DFT results

Formula	Space group	Case	experimental value	Functional	Calculated band gap [eV]
ordered Mg$_{0.5}$Cd$_{0.5}$O	P4/mmm	-	-	HSE06 hybrid DFT	1.9
Au$_5$Ag	R32	-	-	DFT (PBEsol)	0.0
cubic potassium bismuthide	Fm-3m	-	-	DFT (PBE)	0.3
perovskite potassium magnesium fluoride	-	under an applied pressure of 9 GPa	-	DFT (PBEsol)	7.9
NaLiO	F-43m	-	-	DFT (PBEsol)	3.0
ordered Sc$_{0.5}$Al$_{0.5}$N	R-3m	under biaxial strain of +1.6% in the (0001) plane	-	GW (G0W0@PBE)	1.9
cubic barium fluoride	Fm-3m	under an applied pressure of 12 GPa	BaF2 (fluorite, Fm-3m) at ambient pressure: band gap 10.59 eV (low temperature)	DFT (PBEsol)	7.4
MgBe2N2	P-3m1	+0.5% uniaxial strain along [0001]	-	DFT (PBEsol)	4.0
antifluorite Rb2Se	Fm-3m	-	-	PBE0@PBE	3.4
rocksalt strontium selenide	-	+1.5% strain along the [001] axis, no transverse cell relaxation	unstrained SrSe (Fm-3m): band gap 3.81 eV (single crystal, optical spectra)	optB86b-vdW	2.2
CaAl2Si2-type BaCd$_2$As$_2$	-	-	band gap 0.73 eV (powder, photoluminescence)	HSE06@PBE	0.9
beryllium telluride	F-43m	-	band gap 2.8 eV	GW (G0W0@PBE)	2.8
alpha-sodium aluminate	-	-	-	PBE0@PBE	7.5
LaNbSe$_4$	C2/c	-	-	HSEsol	0.5
zincblende zinc selenide	-	-	band gap 2.6 eV (300 K)	HSE03	2.2
ordered Sn$_{0.5}$Ge$_{0.5}$O$_2$	I4$_1$md	-	-	DFT (PBE)	0.8
ordered InP$_{0.75}$As$_{0.25}$	R3m	-	-	HSE06 hybrid DFT	1.1
hexagonal La2O2S	P-3m1	-	-	HSE06@PBE	4.4
rocksalt lithium iodide	-	uniaxial [001] strain of -2%	unstrained LiI (rock salt, Fm-3m): band gap 6.1 eV (mostly low-temperature values)	PBE0	5.9
2H-silicon carbide	-	hexagonal wurtzite as starting point	band gap 3.2 eV (2H)	GW (G0W0@LDA)	3.2
HfSnTe4	#82	-	-	HSE06@PBE	0.6
rhombohedral potassium niobate	R3m	uniaxial [0001] strain of -0.5%	-	HSE06@PBE	4.0
BeZnS2	P-4m2	-	-	HSE06 hybrid DFT	4.1
TiHfCN	P3m1	-	-	DFT (PBEsol)	0.0